## GaIn3P4 (P-43m), -2% [110] uniaxial strain
PBE results
mass density: 4.521 g cm⁻³
⟨dNN⟩: 2.465 Å
shortest P–neighbor distance in the first coordination shell: 2.405 Å
longest P–neighbour distance in the first coordination sphere: 2.567 Å
mean lateral strain ε_lat: 0.511 %

## CuGeO2 (Cmc2_1), -2% biaxial strain parallel to (001)
PBE results
a-axis lattice constant: 3.880 Å
b-axis length: 5.270 Å
c-axis lattice parameter: 9.335 Å
mass density: 5.852 g cm⁻³
⟨dNN⟩: 1.935 Å
shortest Cu–neighbor distance in the first coordination shell: 1.979 Å

## CoFe2Ir3Pt2 (Pmm2)
r²SCAN results
density of states N(E) averaged over approximately EF ± 0.2 eV: 0.742 states/eV per atom
spin polarisation near the Fermi level: 11.85 %
largest local spin magnetic moment μ_spin: 3.303 μ_B

## Nb2O10TaV (Cm)
rSCAN results
remark: doubtful: the cells may differ in a second way, such as a distortion that only some of them made, so their differences needn't come from the stated change
conduction-band effective mass: 0.88 mₑ

## GeHf2O8Zr (Amm2)
PBE results
conduction-band effective mass: 0.73 mₑ

## trigonal Se (P3_121), +2% [11-20] uniaxial strain
GLLB-SC results
conduction-band effective mass: 0.24 mₑ

## TaNbP2 (Imm2)
PET-OMAD-S (machine-learned potential) results
volume: 15.5 Å³ per atom

## HfNb2Si4Ti (R3m)
PBEsol results
calculated E_gap: 0.00 eV

## Au2InPbSn2 (R3m)
r²SCAN results
heat of formation: -0.12 eV per atom

## hexagonal close-packed Os
LAK results
density of states N(E) averaged over approximately EF ± 0.2 eV: 0.563 states/eV per atom
⟨vF⟩: 8.145 10⁵ m/s

## NiAs-type CrSb (P63/mmc)
PBE results
net magnetization: 1.41 μ_B/atom

## Ge11Si (P3m1)
HSE03 results
remark: doubtful: the step to a band edge, which was taken from another method's bands, may not hold here
calculated smallest direct gap: 0.336 eV

## rock-salt YSe (Fm-3m), at 1 GPa
PBEsol results
a-axis lattice constant: 5.671 Å
mass density: 6.115 g cm⁻³
⟨dNN⟩: 2.835 Å
shortest Se–neighbor distance in the first coordination shell: 2.835 Å
longest Se–neighbour distance in the first coordination sphere: 2.835 Å
volumetric strain: -1.110 %
lab value: YSe (Fm-3m) at ambient pressure: a = 5.75 Å (diffraction)

## C3TaVW (P3m1)
PBEsol results
heat of formation: -0.33 eV per atom

## AlCo2Fe (Cmmm)
LDA results
net magnetization: 1.23 μ_B/atom
lab value: AlCo2Fe (L2_1, Fm-3m): saturation moment per atom = 1.32 μB (4 K)

## AlGaIn2Se6 (R3)
MACE-MPA-0 (machine-learned potential) results
lowest zone-centre optic mode frequency (negative when imaginary): 31.58 cm^-1